compound; symmetry; case; method; remark; result; experimental value
iron monostannide; #12; FM ordering; BEEF-vdW; doubtful: it includes the strain energy of another functional's geometry; ΔH_f 0.11 eV atom⁻¹; -
Pd5SnP; #123; -; DFT-PBEsol; -; "elastic stiffness c33 262.3 GPa; elastic stiffness c44 46.56 GPa; isotropic Poisson ratio (VRH) 0.371; longitudinal acoustic velocity (polycrystalline average) 4.897 km s⁻¹; transverse wave speed c_T in a polycrystalline solid 2.220 km s⁻¹; Debye temperature Θ_D from the average sound velocity 300.4 K"; -
TiMn2Cd; #123; -; TM; doubtful: it includes the strain energy of another functional's geometry; ΔH_f 0.11 eV atom⁻¹; -
ScSeF; C2/m; -; r²SCAN+D3(BJ); -; ΔH_f -2.90 eV atom⁻¹; -
In4GaN4As; #119; -; MACE-MPA-0 (machine-learned potential); -; "elastic stiffness c44 12.03 GPa; isotropic Poisson ratio (VRH) 0.402; Vickers hardness H_V from an empirical formula 3.031 GPa; longitudinal acoustic velocity (polycrystalline average) 4.389 km s⁻¹; transverse wave speed c_T in a polycrystalline solid 1.775 km s⁻¹; Debye temperature Θ_D from the average sound velocity 231.8 K"; -
CuAuAgSn2; #156; -; WC; -; density of states N(E) averaged over approximately E_F ± 0.2 eV 0.425 states/eV per atom; -
Mg4In3Sn; #123; -; MS1; -; V/N 22.9 Å³/atom; -
BaBiPS4; #12; -; DFT-r2SCAN; -; density of states N(E) averaged over approximately E_F ± 0.4 eV 0.276 states/eV per atom; -
Ti2CoNiSi4; #6; -; DFT-PBEsol; -; ΔH_f -0.68 eV atom⁻¹; -
LiAg2TaSe4; #111; -; PET-OMat-S (machine-learned potential); without LO-TO splitting; maximum zone-center phonon frequency (no LO-TO splitting) 357 1/cm; -
Fe2CoNiGe8; #71; +0.8% (010) biaxial strain; DFT-PBEsol; -; "maximum first-shell bond length around nickel 2.350 Å; relative change in the (010) interplanar spacing -0.188 %"; -
HfFe4Co; #216; -; DFT-PBEsol; -; calculated band gap 0.00 eV; -
carbon dioxide phase I; -; pressurized to 8 GPa; HSE06+D3; -; V/N 10.7 Å³/atom; CO2 (Pa-3) at ambient pressure: volume 14.82 Å³/atom (150 K, diffraction)
CoNi2Ga; #123; -; DFT-PBEsol; -; V/N 11.0 Å³/atom; -
Ga4B3P7; R3; -; MACE-MPA-0 (machine-learned potential); without LO-TO splitting; maximum zone-center phonon frequency (no LO-TO splitting) 498 1/cm; -
Mn3IrRhS8; #8; pressurized to 4 GPa; DFT-PBEsol; -; V/N 16.3 Å³/atom; -
Cd3ZnS4; #12; -; PET-OMAD-S (machine-learned potential); -; ΔH_f -0.53 eV atom⁻¹; -
Hf2NbTl; Cmcm; -; DFT-r2SCAN; -; bulk modulus 122 GPa; -
Sc2Hf3Fe; #194; -; DFT-r2SCAN; -; bulk modulus 91 GPa; -
GeSc2Te4; #82; -; revTPSS; doubtful: it includes the strain energy of another functional's geometry; ΔH_f -0.62 eV atom⁻¹; -
Ca2PdZn2; #71; -; DFT-r2SCAN; -; density of states N(E) averaged over approximately E_F ± 0.2 eV 0.548 states/eV per atom; -
Cr2Mn3Al; #123; +1.5% (100) biaxial strain; DFT-r2SCAN; -; "unit-cell edge length c 8.652 Å; density 7.162 g/cc; average nearest-neighbour interatomic distance 2.409 Å; shortest Mn–neighbor distance in the first coordination shell 2.358 Å; maximum first-shell bond length around manganese 2.849 Å; relative change in the (100) interplanar spacing -0.860 %"; -
Cs3MoO3Cl3; #146; -; DFT-HSE06; -; "density 3.733 g/cc; average nearest-neighbour interatomic distance 2.474 Å; a-axis length 7.464 Å; unit-cell edge length c 17.95 Å; mean first-shell distance ⟨R⟩ for the Cl site 2.653 Å"; -
IrCu12Ga3; #123; cell parameters taken from IrNi12Ga3; DFT-r2SCAN; -; density of states N(E) averaged over approximately E_F ± 0.4 eV 0.292 states/eV per atom; -
MnPdSeS3; #8; cell parameters taken from MnNiSeS3; r²SCAN+rVV10; -; "density of states N(E) averaged over approximately E_F ± 0.2 eV 0.282 states/eV per atom; electron spin polarization in an energy window around E_F -5.92 %; largest on-site spin moment 2.997 Bohr magnetons"; -
Tl4CdHgSi2Se8; #111; -; DFT (LDA); -; m_h* (harmonic average over directions) 0.719 m_e; -
C4Te6; #14; -; DFT (LDA); -; V/N 24.6 Å³/atom; -
In2SnGeGa2Se6; #38; -; DFT-PBEsol; -; ΔH_f -0.36 eV atom⁻¹; -
La2In2SeS5; #8; -; PET-OMat-S+D3(BJ) (machine-learned potential); -; lowest zone-centre optic mode frequency (negative when imaginary) 39.20 1/cm; -
FeRu2Ga; #225; pressurized to 6 GPa; SevenNet-0 (machine-learned potential); -; V/N 13.1 Å³/atom; -
Mo4Rh8Co3Ni; Cm; -; DFT-PBEsol; -; "shortest Mo–neighbor distance in the first coordination shell 2.583 Å; maximum first-shell bond length around molybdenum 2.741 Å"; -
Y4SiPTeSe; #74; C2/m chemical order, 50% hetero-pairs; DFT-PBEsol; -; "density of states N(E) averaged over approximately E_F ± 0.4 eV 0.281 states/eV per atom; relative energy vs. P2/m ordering 1.600 meV/atom"; -